Formula  Symmetry  Case  Functional  Remark  Result  expt.
AuVO2  R-3m  +0.75% uniaxial strain along [0001]  PBE+D3(BJ)  -  electronic density of states near the Fermi level (within about 0.2 eV) 0.399 states/eV per atom; Fermi velocity averaged over the Fermi surface 3.103 10⁵ m/s; spin polarization around the Fermi energy 75.33 %; largest local spin magnetic moment μ_spin 0.969 μB; strain energy 0.006 meV per atom; uniaxial stress σ (positive in tension) 0.342 GPa  -
VZn2Al  P4/mmm  -2% biaxial strain in the (100) plane  r2SCAN  -  electronic density of states near the Fermi level (within about 0.2 eV) 0.298 states/eV per atom; Fermi velocity averaged over the Fermi surface 4.953 10⁵ m/s  -
LaZn  Pm-3m  -  vdW-DF-C09  -  electronic density of states near the Fermi level (within about 0.2 eV) 0.952 states/eV per atom; Fermi velocity averaged over the Fermi surface 4.672 10⁵ m/s  -
K2Br3  R-3c  at 6 GPa  r2SCAN  doubtful  electronic density of states near the Fermi level (within about 0.2 eV) 0.510 states/eV per atom  -
MoCrSi2S2  P2/m  -  PBE  not the ground state  electronic density of states near the Fermi level (within about 0.2 eV) 0.615 states/eV per atom; spin polarization around the Fermi energy 9.45 %; largest local spin magnetic moment μ_spin 1.147 μB  -
Bi2SbCl  R-3m  -  PBEsol  -  electronic density of states near the Fermi level (within about 0.2 eV) 0.632 states/eV per atom; Fermi velocity averaged over the Fermi surface 6.966 10⁵ m/s  -
fluorite-type CoSi2  Fm-3m  at 1.5 GPa  LAK  -  electronic density of states near the Fermi level (within about 0.2 eV) 0.324 states/eV per atom; Fermi velocity averaged over the Fermi surface 7.802 10⁵ m/s  -
Heusler Co2FeSi  -  -  RPBE  doubtful  electronic density of states near the Fermi level (within about 0.2 eV) 0.629 states/eV per atom; spin polarization around the Fermi energy -42.13 %  -
PdAu3In  P3m1  -  revPBE  -  electronic density of states near the Fermi level (within about 0.2 eV) 0.356 states/eV per atom  -
CaPb2Sb2  P-3m1  -  PBEsol  doubtful  electronic density of states near the Fermi level (within about 0.2 eV) 0.294 states/eV per atom  -
VSnS4  P2/m  -3% biaxial strain in the (100) plane  PBE+D3(BJ)  -  electronic density of states near the Fermi level (within about 0.2 eV) 0.453 states/eV per atom; spin polarization around the Fermi energy 63.45 %; largest local spin magnetic moment μ_spin 0.787 μB; strain energy 17.86 meV per atom; average in-plane stress (σ_xx + σ_yy)/2 (tensile > 0) -4.821 GPa  -
delta-TiH2  Fm-3m  -  rSCAN  -  electronic density of states near the Fermi level (within about 0.2 eV) 0.553 states/eV per atom; Fermi velocity averaged over the Fermi surface 1.977 10⁵ m/s  -
Mn2Te3  R-3c  -1.6% biaxial strain in the (0001) plane  r2SCAN  -  electronic density of states near the Fermi level (within about 0.2 eV) 0.574 states/eV per atom; largest local spin magnetic moment μ_spin 3.434 μB  -
Cu  Fm-3m  -  LDA  -  electronic density of states near the Fermi level (within about 0.2 eV) 0.308 states/eV per atom; Fermi velocity averaged over the Fermi surface 10.80 10⁵ m/s  -
Ti6IrAu  Pm-3  +3% uniaxial strain along [001], other dimensions held  PBEsol  -  electronic density of states near the Fermi level (within about 0.2 eV) 1.267 states/eV per atom; strain energy 8.908 meV per atom; uniaxial stress σ (positive in tension) 7.071 GPa  -
ZrTaC2  P4/mmm  +4.5% shear strain between [001] and [110]  PBE  -  electronic density of states near the Fermi level (within about 0.2 eV) 0.286 states/eV per atom; Fermi velocity averaged over the Fermi surface 7.392 10⁵ m/s; strain energy 12.99 meV per atom; shear stress σ_s 7.796 GPa  -
Y2FeCo3B4  C222  -  PBEsol  -  electronic density of states near the Fermi level (within about 0.2 eV) 0.422 states/eV per atom  -
Ca2WN2  C2/m  +1.5% biaxial strain in the (100) plane  PBE  -  electronic density of states near the Fermi level (within about 0.2 eV) 0.422 states/eV per atom; strain energy 3.665 meV per atom; average in-plane stress (σ_xx + σ_yy)/2 (tensile > 0) 2.380 GPa  -
WP2  C2/m  +2.4% uniaxial strain along [001], other dimensions held  PBE  -  electronic density of states near the Fermi level (within about 0.2 eV) 0.281 states/eV per atom; strain energy 9.407 meV per atom; uniaxial stress σ (positive in tension) 8.357 GPa  -
CaMgTa2N4  I-4m2  -1.5% biaxial strain in the (001) plane  PBE  -  electronic density of states near the Fermi level (within about 0.2 eV) 0.261 states/eV per atom; strain energy 9.543 meV per atom; average in-plane stress (σ_xx + σ_yy)/2 (tensile > 0) -9.106 GPa  -
KYCoO3  Imm2  -  PBEsol  -  electronic density of states near the Fermi level (within about 0.2 eV) 0.552 states/eV per atom; spin polarization around the Fermi energy -96.69 %; largest local spin magnetic moment μ_spin 0.838 μB  -
alpha-Sn  Fd-3m  -  rSCAN  -  electronic density of states near the Fermi level (within about 0.2 eV) 0.025 states/eV per atom  -
Zr3VC2N2  R3m  -  PBEsol  -  electronic density of states near the Fermi level (within about 0.2 eV) 0.337 states/eV per atom  -
Zn3Ge2  P4/mbm  at 8 GPa  LDA  -  electronic density of states near the Fermi level (within about 0.2 eV) 0.344 states/eV per atom  -
SrScSn2Si2  Amm2  -1% biaxial strain in the (001) plane  LDA  -  electronic density of states near the Fermi level (within about 0.2 eV) 0.445 states/eV per atom; average in-plane stress (σ_xx + σ_yy)/2 (tensile > 0) -1.093 GPa  -
AgAl  R-3m  +0.8% uniaxial strain along [0001]  PBE  -  electronic density of states near the Fermi level (within about 0.2 eV) 0.334 states/eV per atom; Fermi velocity averaged over the Fermi surface 10.23 10⁵ m/s; strain energy 0.549 meV per atom; uniaxial stress σ (positive in tension) 1.131 GPa  -
CuSn2ZnO4  P4mm  at 2 GPa  PBE+D3(BJ)  -  electronic density of states near the Fermi level (within about 0.2 eV) 0.225 states/eV per atom  -
β-SrSi2  I41/amd  -  PBE  -  electronic density of states near the Fermi level (within about 0.2 eV) 0.294 states/eV per atom; relative total energy (P4332 phase taken as zero) -1.40 meV per atom; G_H 37.54 GPa; aggregate Young's modulus Y (VRH) 91.64 GPa; Poisson's ratio from the Hill-averaged bulk and shear moduli 0.221; longitudinal wave velocity of the polycrystalline aggregate 5.489 km s⁻¹  -
CuInO2  P4mm  -  r2SCAN  -  electronic density of states near the Fermi level (within about 0.2 eV) 0.364 states/eV per atom; Fermi velocity averaged over the Fermi surface 4.964 10⁵ m/s  -
bcc Rb  -  -  optB88-vdW  -  electronic density of states near the Fermi level (within about 0.2 eV) 0.794 states/eV per atom; Fermi velocity averaged over the Fermi surface 7.650 10⁵ m/s; G_H 2.32 GPa; aggregate Young's modulus Y (VRH) 6.29 GPa; C11 8.54 GPa; C12 6.40 GPa  shear modulus = 0.91 GPa (bcc, 298 K, annealed), Young's modulus = 2.35 GPa (bcc, 300 K, annealed), C11 = 3.42 GPa (6 K), C12 = 2.5 GPa (bcc, 298 K)
InGaAsSb  R3m  +1% biaxial strain in the (0001) plane  LDA  -  electronic density of states near the Fermi level (within about 0.2 eV) 0.105 states/eV per atom; strain energy 1.629 meV per atom; average in-plane stress (σ_xx + σ_yy)/2 (tensile > 0) 0.993 GPa  -
211 MAX phase Nb2CAl  -  -  PBE  -  electronic density of states near the Fermi level (within about 0.2 eV) 0.408 states/eV per atom  -